According to WC, K2LiAs [R3m] has a mean atomic volume of 31.0 Å^3/atom.

At the HSE06 level, tetragonal Ga3 Ru2 [I4/mmm] (uniaxial [100] strain of +1.5%) shows a mean atomic volume of 13.8 Å^3/atom.

According to r2SCAN, tetragonal Ni1 Ru1 Si2 Sr1 [I-4m2] has a mean atomic volume of 17.5 Å^3/atom.

According to PBEsol, hexagonal Ba2 Cu1 Ga2 Zn1 [P-6m2] has a compression modulus of 40 GPa.

According to r2SCAN, orthorhombic Ag1 Na2 O1 Rb1 S1 [Pmn21] has a ρ of 3.301 g/cm³, an average nearest-neighbor distance of 2.342 Å, a lattice parameter along the a axis of 4.296 Å, a lattice constant b of 6.212 Å, a unit cell dimension c of 10.83 Å and a mean bond length at the O site for 4-fold coordination of 2.253 Å.

At the r²SCAN+rVV10 level, tetragonal Br2 Cl2 Rb2 Zn1 [I4/mmm] shows a theoretical VBM–CBM gap of 3.34 eV.

According to PET-OMAD-S (machine-learned potential), hexagonal Cu1 Ga3 Rh2 Sc3 [P-62m] has an elastic tensor component C44 of 62.42 GPa, an isotropic Poisson ratio (VRH) of 0.369, a polycrystalline longitudinal sound velocity of 4.630 km/s, a polycrystalline transverse sound velocity of 2.110 km/s and an elastic Debye temperature θ_D of 280.6 K.

According to r2SCAN, monoclinic Ag1 Cu1 In2 S2 Te2 [C2] has a theoretical VBM–CBM gap of 0.34 eV.

According to AM05, orthorhombic Pd2 Pt1 Ti1 [Cmcm] has an electronic density of states near the Fermi level (within about 0.2 eV) of 0.350 states/eV per atom.

According to PBEsol, monoclinic Hf2 In6 La1 Zn3 [C2/m] has a polycrystalline transverse sound velocity of 2.250 km/s and an elastic Debye temperature θ_D of 270.8 K.

At the HSE06 level, rhombohedral Ag1 Ir1 S2 [R-3m] shows a theoretical VBM–CBM gap of 1.84 eV.

At the PBEsol level, orthorhombic Ga1 La1 Zn1 [Imm2] shows a mean atomic volume of 21.6 Å^3/atom.

According to LDA, monoclinic Hf2 S4 Se1 Sn1 Te1 [Cm] (sheared by +3.38% between the [100] and [010] axes) has an electronic density of states near the Fermi level (within about 0.2 eV) of 0.230 states/eV per atom, an energy difference ΔE with respect to the unstrained lattice of 0.984 meV per atom and a τ of 0.388 GPa.

At the N12-SX level, HgZnSe2 [P-4m2] (at 3 GPa) shows a theoretical VBM–CBM gap of 0.99 eV.

At the PET-OMAD-S (machine-learned potential) level, cubic Li3 Tl1 [Fm-3m] (+0.5% biaxial strain parallel to (111)) shows a mean atomic volume of 18.0 Å^3/atom. In the lab, unstrained Li3 Tl1 (Fm-3m) shows a volume of 18.55 Å³/atom (diffraction).

At the HSE06 level, CaPt3B [P4mm] shows a formation energy from the elements of -0.79 eV/atom.

According to PET-OMat-S (machine-learned potential), tetragonal Ir3 Ti4 W1 [I4/mmm] has a compression modulus of 213 GPa.

At the MEAM (force field) level, L10 FePt shows a mean atomic volume of 13.3 Å^3/atom. Measurements on it find a volume of 13.70 Å³/atom (diffraction).

According to r2SCAN, monoclinic F6 H3 In2 Tl1 [C2/m] has an average high-frequency dielectric constant of 2.657 and an orientationally averaged refractive index in the long-wavelength limit of 1.630.

At the r2SCAN level, monoclinic Cs2 F2 H4 K3 Na1 [C2] shows an average high-frequency dielectric constant of 2.475 and an orientationally averaged refractive index in the long-wavelength limit of 1.573.

At the HSE06 level, monoclinic Al1 Ga3 Se4 Te2 [Cm] shows a ρ of 4.767 g/cm³, an average nearest-neighbor distance of 2.420 Å, a lattice parameter along the a axis of 13.09 Å, a lattice constant b of 4.013 Å, a unit cell dimension c of 11.77 Å and a lattice parameter β (conventional cell) of 114.5 °.

At the PBEsol level, orthorhombic Ru1 Si1 [Pnma] shows an electronic density of states near the Fermi level (within about 0.2 eV) of 0.643 states/eV per atom and an energy relative to the CsCl-type phase of 102.6 meV per atom.

According to optB88-vdW, tetragonal Ag1 Cd2 Ga1 Se4 [I-42m] has a formation energy from the elements of -0.52 eV/atom.

At the PET-MAD-S 1.6 (machine-learned potential) level, monoclinic Sn2 Y1 Zr1 [Pm] shows a mean atomic volume of 25.2 Å^3/atom.

According to BLYP, orthorhombic Ba1 Mg2 S3 [Immm] has a mean atomic volume of 24.8 Å^3/atom.

At the PET-MAD-S 1.6 (machine-learned potential) level, orthorhombic As1 Bi1 In3 P1 [Imm2] shows a formation energy from the elements of -0.23 eV/atom.

According to TASK, orthorhombic I3 Rb2 Tl1 [Immm] ((001) in-plane biaxial strain of +1.5%, no out-of-plane cell relaxation) has a theoretical smallest valence-to-conduction band gap at the same k-point of 5.127 eV.

At the PET-OMat-S (machine-learned potential) level, rhombohedral Hg1 Se4 Zn3 [R3m] shows a mean atomic volume of 25.3 Å^3/atom.

At the rev-vdW-DF2 level, ZrRu2Sn [Fm-3m] (-0.5% biaxial strain in the (001) plane) shows a mean atomic volume of 16.9 Å^3/atom.

At the rMS-RPBEl level, trigonal C5 Si2 Ta2 Ti1 [P3m1] (-4.5% biaxial strain parallel to (11-20)) shows an electronic density of states near the Fermi level (within about 0.2 eV) of 0.228 states/eV per atom.

At the HSE06 level, MgAl2TiO6 [R-3] shows a theoretical VBM–CBM gap of 5.07 eV.

According to MACE-MPA-0 (machine-learned potential), tetragonal Nb2 Ni1 [I4/mcm] (+0.8% biaxial strain parallel to (100)) (remark: without LO-TO splitting) has a highest-frequency Γ mode without LO–TO splitting of 244 1/cm.